DFT results

ZrNi5 [Cmmm] | r²SCAN | formation energy: -0.2 eV/atom [experiment: ZrNi5 (F-43m): formation enthalpy -209.9 kJ/mol, or -0.3625 eV/atom (powder, calorimetry)]
PbLuCuSeS2 [Cmcm] | r²SCAN | field gradient Vzz (Cu): 2.98 ×10²¹ V/m² | field gradient's asymmetry (Cu): 0.77 | quadrupole coupling size (Cu): 15.9 MHz | highest NQR line (Cu): 8.69 MHz | field gradient Vzz (Se): -10.5 ×10²¹ V/m² | field gradient's asymmetry (Se): 0.34
La4Ni3FeO12 [P-1] | r2SCAN+U | mean Bader basin volume (La): 17.1 Å³ | mean Bader basin volume (Ni): 7.3 Å³ | mean Bader basin volume (Fe): 6.7 Å³ | mean Bader basin volume (O): 11.2 Å³
cubic CoZnSb [F-43m, cubic] | r²SCAN | electrons per atom (filled shells, Co 3d): 8.2 | band centre from the Fermi level (filled shells, Co 3d): -1.39 eV | electrons per atom (filled shells, Zn 3d): 10 | band centre from the Fermi level (filled shells, Zn 3d): -7.44 eV | electrons per atom (filled shells, Sb 5s): 1.7 | band centre from the Fermi level (filled shells, Sb 5s): -10.06 eV
Sc2Pt4AlSi3 [P-4m2] | r²SCAN | states at Fermi level with spin-orbit coupling: 0.48 per eV per atom | cohesive energy with spin-orbit coupling: 5.68 eV/atom
monoclinic C6H6CdN8O4 [C2/c, monoclinic] | r2SCAN+rVV10 | distance to the next valence band: 0.00 eV
Rb4AgAuBi2 [C2/m] | r2SCAN shifted to the HSE06 gap+SOC | refractive index at long wavelengths: 2.83 | electronic permittivity: 7.99 | refractive index at 589 nm: 3.83 | birefringence at long wavelengths: 0.655 | birefringence at 589 nm: 1.907 | onset of direct absorption at 1 per μm: 1.63 eV
double perovskite Y2CoMnO6 | r2SCAN+U | nearest neighbours (Mn–O): 1.91 Å | nearest neighbours (Co–O): 2.04 Å | nearest neighbours (Y–O): 2.24 Å
orthorhombic MnAl2 [Cmcm, orthorhombic] | r²SCAN | unscreened plasma energy of free electrons: 3.48 eV | least unscreened plasma energy over polarisations: 2.16 eV | lowest plasmon: 17.45 eV | plasmonic quality −ε1/ε2 at 633 nm: 0.07 | sunlight absorbed by an opaque piece: 40 % | daylight through a 10 nm film: 19 %
cubic LaMn3Sc4O12 [Im-3, cubic] | r2SCAN+SOC | orbital moments (spins along a, Mn): -0.010 μB
orthorhombic CaNi2In [Pmma, orthorhombic] | r²SCAN | permittivity at 633 nm (ε1): -6.7 | permittivity at 633 nm (ε2): 17
hexagonal Ti2Fe3Ge [P6_3/mmc, hexagonal] | r²SCAN (remark: metallic, and in good metals electrons carry most of the heat) | bulk over shear modulus: 1.53 | longitudinal sound speed: 6.32 km/s | transverse sound speed: 3.74 km/s | mean sound speed: 4.14 km/s | Debye temperature: 519 K | minimum lattice thermal conductivity: 1.4 W/(m K)
triclinic C19H14ClCuN3O [P-1, triclinic] | r2SCAN+rVV10 | field gradient Vzz (Cu): -7.81 ×10²¹ V/m² | field gradient's asymmetry (Cu): 0.19 | quadrupole coupling size (Cu): 41.5 MHz | highest NQR line (Cu): 20.9 MHz | field gradient Vzz (O): -11.3 ×10²¹ V/m² | field gradient's asymmetry (O): 0.74
orthorhombic K2InCrF6 [Pmmn, orthorhombic] | r2SCAN+U | volume: 18 Å³/atom
tetragonal ordered Ta0.6Nb0.4 [I4/mmm, tetragonal] | r²SCAN | resistivity times mean free path along worst axis: 5.13 ×10⁻¹⁶ Ω m²
hexagonal Hf2Be17 [P6_3/mmc, hexagonal] | r²SCAN | mean Bader basin volume (Hf): 14.1 Å³ | mean Bader basin volume (Be): 4.8 Å³
tetragonal La2Rh4InSb3 [P-4m2, tetragonal] | r²SCAN | electrons per atom (filled shells, Sb 5p): 3.3 | band centre from the Fermi level (filled shells, Sb 5p): -3.80 eV
C19H18O3 [P-1] | r2SCAN+rVV10 | formation energy: -0.1 eV/atom
monoclinic Cu2Au2Ge [C2/m, monoclinic] | r²SCAN | interband ε2 (0.5 eV): 44 | interband ε2 (0.75 eV): 34 | interband ε2 (1 eV): 32 | interband ε2 (1.25 eV): 34 | interband ε2 (1.5 eV): 28 | interband ε2 (2 eV): 17
L21 Cu2TiIn | r²SCAN | colour CIELAB (L*): 66 | colour CIELAB (a*): 6 | colour CIELAB (b*): -1 | colour CIELAB (C*): 6
orthorhombic Ti2MnSi2 [Immm, orthorhombic] | r²SCAN | nearest neighbours (Si–Si): 2.33 Å | nearest neighbours (Mn–Si): 2.36 Å | nearest neighbours (Ti–Si): 2.65 Å
monoclinic RbPaSe2Cl [P2_1/m, monoclinic] | r2SCAN+rVV10 | sizes of spin moments (with spin-orbit coupling, Pa): 0.84 μB
hexagonal GeS [P6_3mc, hexagonal] | HSE06 | computed least direct gap: 2.17 eV | computed band gap with spin-orbit coupling: 0.92 eV [experiment: GeS (Pnma): smallest direct gap 1.59 eV (single crystal, 295 K, photoreflectance), band gap 1.7 eV (approximate value)]
monoclinic SrNiZn [C2/m, monoclinic] | r²SCAN | field gradient Vzz (Sr): 4.13 ×10²¹ V/m² | field gradient's asymmetry (Sr): 0.45 | quadrupole coupling size (Sr): 30.4 MHz | highest NQR line (Sr): 4.99 MHz | field gradient Vzz (Ni): 1.01 ×10²¹ V/m² | field gradient's asymmetry (Ni): 0.70